PBE+D3(BJ) predicts that In4TeSe2S (space group P3m1, #156) has a bulk modulus of 26 GPa.
PET-OMAD-S (machine-learned potential) predicts that VW2Si3 (space group Cm, #8) has a bulk modulus of 208 GPa.
GGA-PBE gives B2 RhAl (space group Pm-3m, #221) a bulk modulus of 196 GPa.
MACE-MPA-0 (machine-learned potential) predicts that NbNa2SbO6 (space group R-3, #148) (ordered R-3 structure with 100% unlike-atom pairs) has a bulk modulus of 68 GPa.
MACE-MPA-0 (machine-learned potential) predicts that Co3PtSi4 (space group R3) has a bulk modulus of 229 GPa.
PET-OMAD-S (machine-learned potential) gives hafnium monosilicide (HfSi) (space group Cmmm, #65) (constrained to the TiSi lattice) a bulk modulus of 249 GPa.
PET-OMat-S (machine-learned potential) gives AsNbO4 (space group Cmmm, #65) a bulk modulus of 145 GPa.
PET-OMAD-S (machine-learned potential) gives Pb2SnCGe2 (space group I-4m2, #119) a bulk modulus of 52 GPa.
When BaTe (Fm-3m) is measured, the bulk modulus is 29.4 GPa. LDA predicts that B1 barium telluride has a bulk modulus of 35 GPa.
PBE+D3(BJ) gives NbSSe (space group P6_3mc, #186) (constrained to the MoSSe lattice) a bulk modulus of 69 GPa.
PET-OMAD-S (machine-learned potential) gives W2Ta (space group I4/mmm, #139) a bulk modulus of 251 GPa.
RPBE predicts that HgZnSSe (space group R3m) has a bulk modulus of 56 GPa.
PET-OMat-S (machine-learned potential) gives CuCoNi2 (space group R-3m) a bulk modulus of 181 GPa.
PET-OMat-S (machine-learned potential) gives InBSb2 (space group P3m1, #156) a bulk modulus of 46 GPa.
EAM (force field) gives Ni3Pd2Co3 (space group Pm, #6) a bulk modulus of 160 GPa.
Measurements on GeTe (R3m) find a bulk modulus of 35 GPa (synchrotron powder XRD in a diamond anvil cell). GGA-PBE gives α-GeTe (space group R3m) a bulk modulus of 32 GPa.
MACE-MPA-0 (machine-learned potential) predicts that ordered In1.5Al0.5O3 (space group R3, #146) has a bulk modulus of 165 GPa.
MACE-MPA-0 (machine-learned potential) gives La3PrO4Cl4 (space group I4mm) a bulk modulus of 70 GPa.
PET-OMat-S (machine-learned potential) gives CuNiSeTe (space group R3m) a bulk modulus of 85 GPa.
MACE-MPA-0+D3(BJ) (machine-learned potential) gives GaInSeTe (space group P-3m1, #164) a bulk modulus of 22 GPa.
PBE+D4 predicts that In3SrNaP4 (space group P-43m, #215) has a bulk modulus of 47 GPa.
GGA-PBE gives Ga3SbAs2 (space group I-4m2, #119) a bulk modulus of 54 GPa.
GGA-PBEsol gives SrAg2As2 (space group P4/nmm) a bulk modulus of 74 GPa.
PET-OMat-S (machine-learned potential) gives ordered PbGe0.5Si2.5 (space group Cm, #8) a bulk modulus of 58 GPa.
MACE-MPA-0 (machine-learned potential) predicts that SrLi3AuSb2 (space group R3m) has a bulk modulus of 43 GPa.
GGA-PBEsol predicts that ordered Sn0.125Si0.875 (space group Pm, #6) has a bulk modulus of 83 GPa.
In the lab, In (I4/mmm) shows a bulk modulus of 41.1 GPa (300 K). revPBE gives In (space group Fm-3m) a bulk modulus of 31 GPa.
As measured, PbTiO3 (tetragonal perovskite, P4mm) has a bulk modulus of 88 GPa (single crystal, Brillouin light scattering). GGA-PBE predicts that cubic lead titanate has a bulk modulus of 172 GPa.
PET-OMAD-S (machine-learned potential) gives Sc2AlN3 (space group C2/m) a bulk modulus of 211 GPa.
SevenNet-0 (machine-learned potential) gives NbTaAg2O6 (space group R-3, #148) a bulk modulus of 165 GPa.
PET-OMat-S (machine-learned potential) gives SrCdPCl (space group Pmm2) (on the lattice of CaCdPCl) a bulk modulus of 54 GPa.
As measured, GaN (Fm-3m) has a bulk modulus of 208 GPa (NaCl type, high-pressure phase, equation-of-state fit, high-pressure X-ray diffraction). GGA-PBE gives rock-salt gallium nitride a bulk modulus of 212 GPa.